DFT results

According to PBEsol, Sc3SbSeTe5 (space group Cm, #8) (remark: doubtful) has an electron band mass of 0.38 m₀.

According to GW (G0W0 from PBE), InGaN2 (space group P3m1) has a calculated band gap Eg of 0.76 eV. Measurements on In0.5Ga0.5N (alloy, wurtzite, P63mc) find a band gap of 1.75 eV (film, 295 K, optical absorption).

According to PET-OMat-S (machine-learned potential), TiTaCoAl3 (space group Amm2, #38) (biaxially strained by +2.25% in the (010) plane) has an elastic strain energy of 7.526 meV atom⁻¹ and an average in-plane stress (σxx + σyy)/2 (tensile > 0) of 3.587 GPa.

At the RPBE level, HfTiS4 (space group P-3m1) shows a calculated band gap Eg of 0.18 eV.